First-principles data

Crystal & Space group & Case & Theory & Remark & Formation energy per atom [eV/atom] & measured \\
\hline
FrKScAgCl$_6$ & F-43m & - & SCAN & - & -2.04 & - \\
CsInSnF6 & P312 & - & r2SCAN+D3(BJ) & doubtful: it includes the strain energy of another functional's geometry & -2.65 & - \\
FeNiAl$_2$ & P4/mmm & - & RPA@PBEsol & doubtful: it includes the strain energy of another functional's geometry & -0.45 & AlFe0.5Ni0.5 (alloy, Pm-3m): formation enthalpy = -89 kJ/mol, or -0.4612 eV/atom (high-temperature direct synthesis calorimetry) \\
Rb$_2$BaZn$_2$S$_4$ & P-1 & P-1 site ordering, fraction of unlike pairs = 25% & PET-MAD-S 1.6 (machine-learned potential) & - & -1.41 & - \\
K2LiSb & Cmcm & - & optB86b-vdW & - & -0.52 & - \\
Au$_4$Ga$_4$Se$_7$Te & P3m1 & - & r2SCAN+D3(BJ) & - & -0.10 & - \\
CsAgCdTe$_2$ & I-4m2 & - & BLYP & - & -0.70 & - \\
RbCuZnS$_2$ & Cmme & - & HSE06 & - & -0.90 & - \\
Fe$_4$Co$_6$Pd$_5$Pt & P-1 & - & BEEF-vdW & doubtful: it includes the strain energy of another functional's geometry & 0.08 & - \\
Y$_2$MnPd$_4$As$_3$ & P-4m2 & - & HSE06 & doubtful: it includes the strain energy of another functional's geometry & -1.02 & - \\
La$_2$RhPdB$_2$N$_2$ & C222 & - & r2SCAN+D3(BJ)-ATM & - & -1.22 & - \\
Co2AlPb2 & P-3m1 & - & r2SCAN & - & 0.23 & - \\
Pb$_3$SiC & Cm & - & r2SCAN & - & 0.71 & - \\
Ca$_3$MgGe$_6$ & Pm & - & optB88-vdW & doubtful: it includes the strain energy of another functional's geometry & -0.30 & - \\
ZrAuGa & P-6m2 & - & LDA & - & -0.71 & - \\
Hg$_3$Zn$_2$Te$_5$ & R-3m & - & SG4 & doubtful: it includes the strain energy of another functional's geometry & -0.09 & - \\
Cs$_2$Hg$_2$Se$_3$ & C2/m & - & r2SCAN+D3(BJ) & doubtful: it includes the strain energy of another functional's geometry & -0.78 & - \\
PbMg$_2$As$_2$O$_8$ & R-3 & - & SevenNet-0 (machine-learned potential) & - & -1.80 & - \\
Cu$_3$Ag & Pmmn & - & r2SCAN & - & 0.10 & - \\
Pt4AgPdSi2 & Cm & - & PBEsol & - & -0.45 & - \\
NaNbS$_2$ & P-6m2 & - & MS2 & - & -1.34 & - \\
NbRh & Pmma & - & TPSS & doubtful: it includes the strain energy of another functional's geometry & -0.40 & - \\
ScIn2Se4 & Imma & - & PBEsol & - & -0.86 & - \\
RbCuGaF$_6$ & P312 & - & PBEsol & - & -2.31 & - \\
IrPtCuAl$_6$ & P4mm & - & PBEsol & - & -0.41 & - \\
WReS$_2$Se$_2$ & P3m1 & - & RPA@r2SCAN & - & -0.52 & - \\
Ba$_2$GeSe$_4$ & P2$_1$/m & - & WC & doubtful: it includes the strain energy of another functional's geometry & -1.43 & - \\
BaRhBiO6 & P-31c & - & PBEsol & - & -1.37 & - \\
Al$_2$B$_3$N$_5$ & I-4m2 & - & MACE-MPA-0 (machine-learned potential) & - & -1.05 & - \\
Sr$_4$SiGe$_3$ & Cm & - & HSE06 & - & -0.60 & - \\
Fe$_7$Co & Fm-3m & - & OFR2 & doubtful: it includes the strain energy of another functional's geometry & 0.16 & - \\
Ag$_2$Cu$_3$NiSn$_2$ & Pm & - & PET-OMat-S (machine-learned potential) & - & 0.02 & - \\